First-principles data

We ran SevenNet-l3i5 (machine-learned potential) on TaCoGe [P63mc, #186] and found that its incompressibility is 190 GPa.

When MgHfIrAl [F-43m] is calculated with LDA, the incompressibility is 171 GPa.

When AgFeI4 [I-4, #82] is calculated with GGA-PBEsol (remark: not the ground state; without LO-TO splitting), the maximum zone-center phonon frequency (no LO-TO splitting) is 231 cm⁻¹.

When IrSn [Cmcm, #63] is calculated with BEEF-vdW, the density of electronic states g(E) within roughly 0.4 eV on either side of the Fermi level is 0.450 states/eV per atom.

When Ag3Co4Si4 [I-43m, #217] is calculated with r²SCAN, the cell volume per atom is 15 Å³ per atom.

When Sr6Se3TeS2 [C2/m, #12] is calculated with GGA-PBEsol, the computed lowest direct bandgap is 1.932 eV.

When AlGaV2O8 [Cm, #8] is calculated with MACE-MPA-0 (machine-learned potential), the Hill shear modulus is 57.11 GPa, the modulus of elasticity (Hill average) is 149.9 GPa, the highest Gamma-point phonon wavenumber of the calculated cell is 905.3 cm⁻¹, the ΔH_mix relative to AlVO4 (C2/m) and GaVO4 (C2/m) is 4.972 meV atom⁻¹, the ν_H is 0.313 and the longitudinal sound speed in the polycrystalline material is 7.314 km s⁻¹.

We ran rev-vdW-DF2 on ZrNiCuAl [F-43m, #216] and found that its elastic stiffness constant C44 is 57.16 GPa, its ν_H is 0.353, its longitudinal sound speed in the polycrystalline material is 5.525 km s⁻¹, its aggregate shear-wave velocity V_S is 2.636 km s⁻¹ and its θ_D from the mean sound velocity is 361.6 K.

When YSi2NbO8 [I-4m2] is calculated with sX-LDA, the computed bandgap is 4.1 eV.

When InBiS3 [Cmc21, #36] is calculated with HSE06+D3(BJ), the cell volume per atom is 24 Å³ per atom.

We ran LDA on PbSn [P-6m2, #187] and found that its density of electronic states g(E) within roughly 0.2 eV on either side of the Fermi level is 0.215 states/eV per atom and its mean carrier speed at the Fermi energy is 4.142 10⁵ m/s.

We ran HSE on TiRu2AgAl2 [Cmmm, #65] and found that its density of electronic states g(E) within roughly 0.2 eV on either side of the Fermi level is 0.410 states/eV per atom.

When MgCdZnSeS2 [C2, #5] is calculated with GGA-PBEsol, the cell volume per atom is 23 Å³ per atom.

We ran GGA-PBEsol on CsRb3AuBr3 [Amm2] and found that its mean electronic dielectric constant ε_∞ is 2.887 and its directionally averaged long-wavelength refractive index is 1.699.

We ran r²SCAN+D3(BJ) on H4SnP2F2 [C2/m, #12] (-1% (001) biaxial strain) and found that its computed lowest direct bandgap is 1.918 eV.

We ran HSE on SnSiO4 [I-4] (at 2.5 GPa) and found that its computed bandgap is 5.2 eV.

When Hf2Mn3Ga [R-3m, #166] is calculated with mBEEF, the cell volume per atom is 14 Å³ per atom.

When HBr phase III (P = 1 GPa) is calculated with DD-r²SCANH, the computed lowest direct bandgap is 7.735 eV.

When TiRh3In2 [P4/mmm] is calculated with PBEsol+SOC, the computed bandgap is 0.0 eV.

We ran HSE on Al2Se5 [I4/m, #87] and found that its harmonic average of the effective mass of holes over crystal directions is 0.678 mₑ and its highest Gamma-point phonon wavenumber of the calculated cell is 419.7 cm⁻¹.

When ScPd2Cu [P4/mmm, #123] is calculated with r²SCAN, the lattice constant a is 4.027 Å, the unit cell dimension c is 3.706 Å, the density is 8.878 g/cm^3 and the average nearest-neighbor distance ⟨d_NN⟩ is 2.736 Å.

When Cd4BeTe5 [R3m, #160] (ε_[0001] = -1%, uniaxial) is calculated with AM05, the computed lowest direct bandgap is 0.909 eV.

We ran TM on hexagonal Na3P and found that its cell volume per atom is 23 Å³ per atom. In experiments on Na3P (P63/mmc), the volume is 23.32 Å³/atom (165 K, diffraction).

When Fr2K2OI2 [I4/mmm] is calculated with r²SCAN, the wavenumber of the lowest-lying optical phonon at the Brillouin zone centre (negative if imaginary) is 26.71 cm⁻¹, the mean electronic dielectric constant ε_∞ is 3.004 and the directionally averaged long-wavelength refractive index is 1.733.